## BaPtAsO6(10-11) slab [P312, #149], outermost layer O, subsurface O and Pt and, on the other side, outermost layer 2 O, subsurface As
r2SCAN results
mean surface energy: 0.74 J/m²
mean tensile surface stress averaged over directions: 0.2 N/m

## dysprosium tin carbide Dy3SnC [Pm-3m, #221], (111) surface, outermost layer C, subsurface Dy3Sn
r2SCAN results
work function: 4.15 eV

## hafnium zirconium sulfide HfZrS6 [Pm, #6], (001) surface, outermost layer 2 S, subsurface Zr, from the bulk band edges
HSE06 results
electron affinity: 4.47 eV

## magnesium silicide Mg2Si [Fm-3m, #225], substitutional N on the Si site (NSi), growth conditions giving the lowest defect formation energy
r2SCAN with HSE06 band edges results
formation energy with Fermi level at valence band top (charge +1): 2.30 eV
formation energy with Fermi level at valence band top (charge 0): 2.75 eV

## BaMn2O(PO4)2 [C2]
r2SCAN+U results
energy above hull: 30 meV/atom
density: 4.03 g/cm³

## Ti0.95Zr0.05O2 [Pbca], random alloy
r2SCAN results
mean nearest neighbour distances (Ti–O): 1.96 Å
mean nearest neighbour distances (Zr–O): 2.07 Å

## MgCN2 [P63/mmc, #194], N self-interstitial (N_i), growth conditions giving the lowest defect formation energy
r2SCAN with HSE06 band edges results
formation energy with Fermi level at valence band top (charge +1): 4.82 eV
formation energy with Fermi level at valence band top (charge 0): 5.41 eV
formation energy with Fermi level at valence band top (charge -1): 7.87 eV
formation energy with Fermi level at valence band top (charge -2): 11.90 eV
formation energy with Fermi level at valence band top (charge -3): 16.07 eV

## monoclinic HfO2 [P21/c], Mg on Hf's site next to Nb on Hf's site
HSE06 results
remark: the host may rearrange around Mg_Hf–Nb_Hf(+1)
net spin moment (charge +1): 0 μB

## niobium vanadium oxide NbV3O10 [P-4m2, #115], (102) surface, outermost layer O (out of VO), subsurface O (out of NbO3), half a layer of O, VO2 (out of VO3), V and VO, from the bulk band edges
HSE06 results
electron affinity: 6.09 eV

## HfSiSe [P4/nmm, #129]
r2SCAN+rVV10 results
volume: 18.0 Å³ per atom
expt.: volume = 18.27 Å³/atom (diffraction)

## magnesium zinc selenide MgZnSe2 [P3m1, #156], missing Se atom (VSe), 1a site at (0, 0, 0.62)
DD-RSH-CAM results
remark: further charges may be stable
transition level above valence band (+2/0): 2.36 eV
transition level below conduction band (+2/0): 1.24 eV
transition level above valence band (0/-2): 3.52 eV
transition level below conduction band (0/-2): 0.08 eV

## 4H-SiC, O–F defect pair (O_i–F_i)
r2SCAN results
binding energy (positive if they attract) (F_i(+1) + O_i(0) → F_i–O_i(+1)): 1.55 eV
binding energy (positive if they attract) (F_i(-1) + O_i(0) → F_i–O_i(-1)): 1.26 eV

## hafnium zirconium oxide HfZrO4 [Pc, #7], H–vacancy defect pair (H_i–V_Zr), ordered alloy phase
HSE06 results
remark: the host may rearrange around v_Zr–H_i(+1); v_Zr(0) can rearrange into a lower defect; the host may rearrange around v_Zr(0); v_Zr can rearrange into a lower defect
binding energy (positive if they attract) (v_Zr(0) + H_i(+1) → v_Zr–H_i(+1)): 1.31 eV

## copper platinum sulfide CuPt2S4 [P2/m, #10], (010) surface, outermost layer Cu2S2, subsurface Pt, from the bulk band edges
r2SCAN results
electron affinity: 5.56 eV

## Ge(SeO3)2 [P21/c, #14], substitutional F on the O site (FO), 4e Wyckoff site, (x, y, z) = (0.29, 0.71, 0.59)
r2SCAN with HSE06 band edges results
unpaired electrons (charge +1): 0.00
unpaired electrons (charge 0): 1
unpaired electrons (charge -1): 0.00

## MgPu2Br6 [C2/m]
r2SCAN+rVV10 results
layer net moment: 12 μB per formula unit
layer thickness between outermost nuclei: 4.06 Å
layer strain when freed: 0.0 %
layer spacing in the crystal: 6.74 Å
shortest contact between layers: 3.81 Å

## magnesium palladium platinum oxide MgPd2PtO6 [Cmmm, #65], (001) surface, outermost layer MgPtO4, subsurface Pd2O2
r2SCAN results
work function: 5.95 eV

## zircon (ZrSiO4), Zr self-interstitial (Zr_i), growth conditions giving the lowest defect formation energy
r2SCAN with HSE06 band edges results
formation energy with Fermi level at valence band top (charge -2): 20.16 eV

## Bi2O(SO4)2(010) slab [P-1, #2], outermost layer O, subsurface half a layer of O, half a layer of O and Bi, from the bulk band edges
r2SCAN results
ionization potential: 8.45 eV

## scheelite SrWO4 [I41/a], interstitial O
r2SCAN with HSE06 band edges results
zero phonon line (electron capture at charge 0): 3.05 eV
relaxation energy (electron capture at charge 0): 2.87 eV
mean phonon energy (electron capture at charge 0): 43 meV
lower bound on the Huang Rhys factor (electron capture at charge 0): 66.8
classical barrier to nonradiative capture (electron capture at charge 0): 0.00 eV

## titanium platinum gallium antimonide Ti2Pt2GaSb [I-42d, #122], (101) surface, outermost layer TiSb, subsurface Pt and TiGa, from the bulk band edges
HSE06 results
electron affinity: 3.29 eV

## β-Ga2O3 [C2/m, #12], S–Li defect pair (SO–LiGa)
r2SCAN results
remark: Li_Ga–S_O(+4) has rearranged away from the named sites
metastable transition level above valence band (+4/+3): 2.02 eV

## K2GeAs2 [Ibam, #72], missing Ge atom (VGe), growth conditions giving the lowest defect formation energy
r2SCAN+rVV10 with HSE06 band edges results
formation energy with Fermi level at valence band top (charge +2): 0.86 eV
formation energy with Fermi level at valence band top (charge +1): 0.89 eV
formation energy with Fermi level at valence band top (charge 0): 1.24 eV
formation energy with Fermi level at valence band top (charge -1): 2.88 eV
formation energy with Fermi level at valence band top (charge -2): 4.52 eV
formation energy with Fermi level at valence band top (charge -3): 6.03 eV

## Sc6Ga2O [Fm-3m], (110) surface, ending in half a plane of Sc over Sc2Ga2O
r2SCAN results
tensile surface stress averaged over directions: 1.6 N/m